{"formula": "SiGe (Ge content 3.125%)/SiGe (Ge content 9.375%) interface, pseudomorphic on Si₀.₅Ge₀.₅(001)", "xc": "HSE06+SOC", "conduction band lineup (Si₀.₉₀₆₂₅Ge₀.₀₉₃₇₅ measured from Si₀.₉₆₈₇₅Ge₀.₀₃₁₂₅) [eV]": 0.0500, "valence band lineup (Si₀.₉₆₈₇₅Ge₀.₀₃₁₂₅ measured from Si₀.₉₀₆₂₅Ge₀.₀₉₃₇₅) [eV]": -0.0317, "calculated Eg(Si₀.₉₆₈₇₅Ge₀.₀₃₁₂₅) [eV]": 0.801, "calculated Eg(Si₀.₉₀₆₂₅Ge₀.₀₉₃₇₅) [eV]": 0.819}
{"formula": "ZnCN₂ (zinc cyanamide)", "sg": "I4̄2d, No. 122", "xc": "DFT-r2SCAN", "V/N [Å³ per atom]": 13.1, "expt.": "volume 13.16 Å³/atom (293 K, diffraction)"}
{"formula": "hexagonal NiSb(101̄0) with a cubic ZrIr₃(100) overlayer", "xc": "r²SCAN+rVV10", "work of separation [J m⁻²]": 2.82, "minimum interfacial distance [Å]": 2.48, "ΔΦ (ZrIr₃ relative to NiSb) [eV]": 0.0939}
{"formula": "Mo–CdZnTe₂(001) interface", "xc": "DFT-r2SCAN", "interface energy [J m⁻²]": 1.37}
{"formula": "monoclinic Pb₂O₃(102̄) with a hexagonal SrAg₅(101̄0) overlayer", "xc": "r²SCAN+rVV10", "remark": "this method failed a lab check: work of separation", "work of separation [J m⁻²]": 2.41}
{"formula": "Ir(111) on LaAlO3(10−10) (rhombohedral perovskite structure)", "xc": "r²SCAN+rVV10", "equilibrium interface separation deq [Å]": 1.98}
{"formula": "trigonal Se(101̄0)/orthorhombic InGaN₂(010) [wurtzite (10-10)]", "xc": "r²SCAN+rVV10 with HSE06 band edges", "valence band lineup (Se measured from InGaN₂) [eV]": 0.989, "conduction band lineup (Se measured from InGaN₂) [eV]": 0.970}
{"formula": "Tl(0001) on ZrC(001) (rock salt structure)", "xc": "r²SCAN+rVV10", "work of separation [J m⁻²]": 1.17, "min(W_sep, 2γ_metal) [J m⁻²]": 0.938, "Young–Dupré contact angle [deg]": 0, "equilibrium interface separation deq [Å]": 2.66}
{"formula": "Sn₄Hf₅", "sg": "P6₃/mcm, No. 193", "xc": "DFT-r2SCAN", "net magnetic moment μ [μB/atom]": 0.00}
{"formula": "hexagonal BN(0001) with a cubic TaN(100) overlayer, lattice match 2", "xc": "r²SCAN+rVV10", "minimum interfacial distance [Å]": 3.05, "interface dipole Δ [eV]": 0.733}
{"formula": "vertical CdCl₂/GaGeTe heterostructure of monolayers", "xc": "r²SCAN+rVV10 with HSE06 band edges", "conduction band lineup (CdCl₂ measured from GaGeTe) [eV]": 0.193}
{"formula": "VN(100)/ZrS₃ monolayer contact", "xc": "r²SCAN+rVV10", "unrelaxed work of adhesion [J m⁻²]": 0.724, "interfacial separation d_int [Å]": 2.83, "contact work function [eV]": 3.80, "vacuum level shift on adding the 2D layer [eV]": 0.881}
{"formula": "B1 HoAs(100) with a face-centered cubic Pt(100) overlayer", "xc": "r²SCAN+rVV10", "work of separation [J m⁻²]": 3.13, "minimum interfacial distance [Å]": 2.43, "ΔΦ (Pt relative to HoAs) [eV]": 1.83}
{"formula": "cubic ZnTe(110)/cubic SrCl₂(111)", "xc": "r²SCAN+rVV10 with HSE06 band edges", "valence band lineup (ZnTe measured from SrCl₂) [eV]": 2.98, "conduction band lineup (ZnTe measured from SrCl₂) [eV]": -1.64}
{"formula": "palmierite-type Ba₃V₂O₈(011̄2) with a tetragonal MoSi₂(001) overlayer", "xc": "r²SCAN+rVV10", "minimum interfacial distance [Å]": 1.72, "interface dipole Δ [eV]": 1.92}
{"formula": "Fm-3m RbF(100) on Fm-3m RbBr(100)", "xc": "r²SCAN+rVV10", "work of separation [J m⁻²]": 0.215, "minimum interfacial distance [Å]": 2.99, "interface dipole Δ [eV]": -0.383}